Calculated properties

DFT (r2SCAN) run on Te2SeSO8 (space group Cm) finished: atomic volume = 15.2 Å^3/atom
DFT (PBEsol) run on Ca4Ag3PdZn2 (space group C2) finished: atomic volume = 22.4 Å^3/atom
DFT (LDA) run on In4Ga3BSb8 (space group P3m1) finished: atomic volume = 29.4 Å^3/atom
PET-OMat-S+D3(BJ) (machine-learned potential) run on HfZr3Pd4Ge4 (space group Pm) finished: atomic volume = 16.7 Å^3/atom
r2SCAN+D3(BJ) run on IrSnS4 (space group C2/m) finished: atomic volume = 20.3 Å^3/atom
hybrid DFT (HSE06) run on KHBr2 (space group I4/mcm) finished: atomic volume = 28.9 Å^3/atom
DFT (r2SCAN) run on LaSbO2Te (space group I4mm) finished: atomic volume = 20.3 Å^3/atom
DFT (r2SCAN) run on CaTi2Ir2 (space group I4/mmm) finished: atomic volume = 19.4 Å^3/atom
DFT (PBEsol) run on Mg3Se2Te (space group Cm) finished: atomic volume = 28.4 Å^3/atom
GFN1-xTB (tight binding) run on SiGe (space group P21) finished: atomic volume = 21.2 Å^3/atom
PET-OMAD-S (machine-learned potential) run on cadmium tin arsenide (space group P-4m2) finished: atomic volume = 28.0 Å^3/atom
EAM (force field) run on FePtCuNi2 (space group Pm) finished: atomic volume = 11.9 Å^3/atom
SOGGA run on Hf3Ti3Mo2N8 (space group P2/m) finished: atomic volume = 10.2 Å^3/atom
PET-OMat-S (machine-learned potential) run on PbSn2SSe2 (space group I4/mmm) finished: atomic volume = 27.6 Å^3/atom
PET-OMAD-S+D3(BJ) (machine-learned potential) run on bismuth disulfide (space group C2/m) finished: atomic volume = 21.7 Å^3/atom
DFT (PBEsol) run on YPo (space group Fm-3m) finished: atomic volume = 30.6 Å^3/atom [experiment: volume = 30.53 Å³/atom (diffraction)]
DFT (PBEsol) run on Mn2VS4 (space group C2/m) finished: atomic volume = 14.2 Å^3/atom
DFT (PBEsol) run on CaPd2Sn (space group Pna21) finished: atomic volume = 20.6 Å^3/atom
hybrid DFT (HSE06) run on CuNiV2O7 (space group Cc) finished: atomic volume = 13.4 Å^3/atom
SOGGA11 run on SrYAuS3 (space group P2_1/m) finished: atomic volume = 24.2 Å^3/atom
r2SCAN+D3(BJ)-ATM+SOC run on La2GaN3 (space group C2/c) finished: atomic volume = 15.4 Å^3/atom
hybrid DFT (HSE06) run on Ti4BiSb3 (space group R3) finished: atomic volume = 19.7 Å^3/atom
PET-OMat-S (machine-learned potential) run on NbMnNiGa (space group F-43m) finished: atomic volume = 13.5 Å^3/atom
EAM (force field) run on ZrTi2Fe3 (space group P4/mmm) finished: atomic volume = 14.6 Å^3/atom